Formula	Space group	System	Method	Remark	Volume [Å³/atom]	expt.
PtRu	P4/mmm	-	PBEsol	-	14.1	-
FeCrV4	P4/mmm	-	HSEsol	-	11.8	-
HfCa2OS3	Immm	-	HSE06	-	21.0	-
ordered Ga0.4Al0.6Sb	R3m	-	SG4	-	28.8	-
NbYSi	P4/nmm	-	LDA	-	19.7	-
CdLiRbO2	C2/m	-	PBEsol	-	16.0	-
Heusler MnCo2Si	Fm-3m	-0.5% biaxial strain in the (001) plane	PET-OMat-S (machine-learned potential)	-	11.1	unstrained MnCo2Si (Fm-3m): volume = 11.09 Å³/atom (diffraction)
B20 RuGe	P213	-2% axial strain in the [001] direction	r2SCAN	-	14.2	-
Ni2Pd7	Fmmm	-	r2SCAN	-	14.1	-
Ge2SeTe	R3m	+1% biaxial strain in the (0001) plane	r2SCAN+rVV10	-	27.0	-
AuLa2	Fm-3m	-	OFR2	-	32.1	-
Fe6TlGe	P4/mmm	-	r2SCAN	-	13.3	-
AlHfTi6	P-6m2	-0.5% (0001) biaxial strain	HSE06	-	17.5	-
Mo2ZrC	Cmmm	-	PET-OMat-S (machine-learned potential)	-	15.0	-
CrB-type ScSi	Cmcm	at a pressure of 7.5 GPa	HSEsol	-	16.6	-
AlIn3Sb2As2	R3m	-1.2% (0001) biaxial strain	PBEsol	-	29.4	-
ScLaS3	Cmcm	-	r2SCAN	-	22.3	-
Sr5BaSi2O10	Fmm2	-2.4% (001) biaxial strain	r2SCAN	-	14.4	-
Au2RbKCs2P2	Pm	at a pressure of 8 GPa	SevenNet-l3i5 (machine-learned potential)	-	26.2	-
ZnKRbO2	I4mm	-	r2SCAN+D3(BJ)	-	21.1	-
Hf3Co4Zn	R-3m	-	HSE06	doubtful	15.6	-
chalcopyrite AlAgSe2	-	-	r2SCAN	-	24.6	volume = 23.83 Å³/atom (diffraction)
Y3Ca	P4/mmm	-	PBEsol	-	32.8	-
Na4Br2IClF4	Amm2	-	r2SCAN	-	20.4	-
Zn3Ag	P-6m2	-	PET-MAD-S 1.6 (machine-learned potential)	-	15.0	-
ordered Mg0.5Hg0.5Se	P3m1	-	HSE06	-	27.9	-
BiFeLa3	R3m	-2% (0001) biaxial strain	LDA	-	26.5	-
PtN2O2	R-3m	+1.5% (0001) biaxial strain	BEEF-vdW	-	15.4	-
NbAlPb2O6	Fm-3m	-	SevenNet-l3i5 (machine-learned potential)	-	12.5	-
ordered InP0.5Sb0.5	I-42d	-	r2SCAN	-	30.1	-
GaCd2CuS4	I-4	-	PBEsol	-	21.2	-
ordered Mg0.5Zn0.5Sr	P4/mmm	-	PBEsol	-	31.3	-